Calculated properties

We ran DFT (r2SCAN) on tetragonal Co$_{2}$PdPt intermetallic (I$\bar{4}$) and found that its volume is 13.2 A^3/atom.
When monoclinic Lu$_{2}$MnPt$_{2}$ intermetallic (C2/c) is calculated with DFT (r2SCAN), the volume is 19.9 A^3/atom.
When monoclinic Sr(OH)$_{2}$·H$_{2}$O (Pc) is calculated with r²SCAN+rVV10, the volume is 9.4 A^3/atom.
We ran r²SCAN+U+rVV10 on monoclinic FeF$_{3}$·2H$_{2}$O (C2/m) and found that its volume is 9.3 A^3/atom.
When Hf(TeO3)F2 (P-1) is calculated with r²SCAN+D4, the volume is 12.3 A^3/atom.
When rock-salt ThN is calculated with r²SCANh, the volume is 17.2 A^3/atom. Measurements on ThN (Fm-3m) find a volume of 17.07 Å³/atom (diffraction).
When orthorhombic Ba$_{4}$Bi$_{2}$Cu$_{2}$O$_{9}$ (barium bismuth copper oxide) (Pmmm) is calculated with DFT (r2SCAN), the volume is 17.4 A^3/atom.
When monoclinic Ag$_{2}$HgO$_{2}$ (silver mercury oxide) (C2/c) is calculated with hybrid DFT (HSE06), the volume is 19.2 A^3/atom. When Ag2HgO2 (P43212) is measured, the volume is 16.05 Å³/atom (diffraction).
We ran DFT (r2SCAN) on tetragonal ReF$_{5}$ (rhenium fluoride) (I4/m) and found that its volume is 14.0 A^3/atom.
We ran r²SCAN+U on orthorhombic Li$_{2}$AlMoO$_{4}$ (lithium aluminum molybdenum oxide) (Cmc2$_{1}$) and found that its volume is 9.0 A^3/atom.
When Zr3Be5Zn (Amm2) is calculated with DFT (r2SCAN), the volume is 14.2 A^3/atom.
We ran DFT (r2SCAN) on Ba4B2ON4 (C2/m) and found that its volume is 20.3 A^3/atom. When Ba4B2ON4 (Cmce) is measured, the volume is 19.11 Å³/atom (diffraction).
We ran DFT (r2SCAN) on monoclinic Na$_{3}$BiZn$_{2}$O$_{6}$ (sodium bismuth zinc oxide) (C2/m) and found that its volume is 11.6 A^3/atom.
We ran DFT (r2SCAN) on orthorhombic Rb$_{2}$KTaSe$_{4}$ (rubidium potassium tantalum selenide) (Cmc2$_{1}$) and found that its volume is 35.3 A^3/atom.
We ran DFT (r2SCAN) on trigonal HfIr$_{3}$Si$_{2}$ (hafnium iridium silicide) (P$\bar{3}$m1) and found that its volume is 14.9 A^3/atom.
When hexagonal TlPrHgTe$_{3}$ (thallium praseodymium mercury telluride) (P6$_{3}$mc) is calculated with r²SCAN+rVV10, the volume is 35.9 A^3/atom.
When monoclinic K$_{5}$As$_{2}$O$_{4}$(N$_{3}$)$_{3}$ (Cm) is calculated with r²SCAN+rVV10, the volume is 17.6 A^3/atom.
We ran r²SCAN+U on BaMnO2 (P21/c) and found that its volume is 17.0 A^3/atom.
When Zr3Pt3Sb4 (I-43d) is calculated with DFT (PBE), the volume is 21.3 A^3/atom.
When Ra2SbCl (Fm-3m) is calculated with HSEsol, the volume is 36.2 A^3/atom.
We ran r²SCAN+U on Cs13Fe4O17 (P1) and found that its volume is 23.6 A^3/atom.
When monoclinic Bi$_{2}$CuTiO$_{6}$ (bismuth copper titanium oxide) (P2$_{1}$/c) is calculated with r²SCAN+U, the volume is 12.2 A^3/atom.
When orthorhombic VMoP$_{2}$ (vanadium molybdenum phosphide) (Imm2) is calculated with DFT (r2SCAN), the volume is 13.8 A^3/atom.
When tetragonal Nb$_{2}$Al intermetallic (I4/mmm) (no spin) is calculated with DFT (r2SCAN), the volume is 17.4 A^3/atom.
When tetragonal Ba$_{3}$Pb$_{2}$Ta$_{2}$O$_{12}$ (barium lead tantalum oxide) (P4/mmm) is calculated with DFT (r2SCAN), the volume is 14.9 A^3/atom.
When OsAl2 (I4/mmm) is calculated with r²SCAN+rVV10, the volume is 13.7 A^3/atom.
When cubic LiCa$_{2}$Ag intermetallic (Fm$\bar{3}$m) is calculated with DFT (r2SCAN), the volume is 27.2 A^3/atom.
When tetragonal AgPd$_{2}$F$_{6}$ (silver palladium fluoride) (P4$_{2}$/mnm) is calculated with DFT (r2SCAN), the volume is 14.2 A^3/atom.
When KTh2S4Cl (I4/mcm) is calculated with HSE06+D3, the volume is 24.7 A^3/atom.
We ran DFT (r2SCAN) on hexagonal MnIrGa intermetallic (P6$_{3}$/mmc) and found that its volume is 14.4 A^3/atom.
When orthorhombic MgCuBe intermetallic (Imma) is calculated with DFT (r2SCAN), the volume is 12.7 A^3/atom.
When TiTaCo4Al2 (P4/mmm) is calculated with DFT (r2SCAN), the volume is 12.6 A^3/atom.